crystal	space group	system	functional	result	experiment
cubic CdTe	-	(110)-oriented surface, 7.0 Å film	PBE	valence band maximum below the vacuum level 5.29 eV	ionisation energy 5.78 eV ((110) face)
Bi4S3Te3	C2/m	sheet, 1 layer	PET-MAD-S 1.6+D3(BJ) (machine-learned potential)	cleaving energy 0.32 J/m^2	-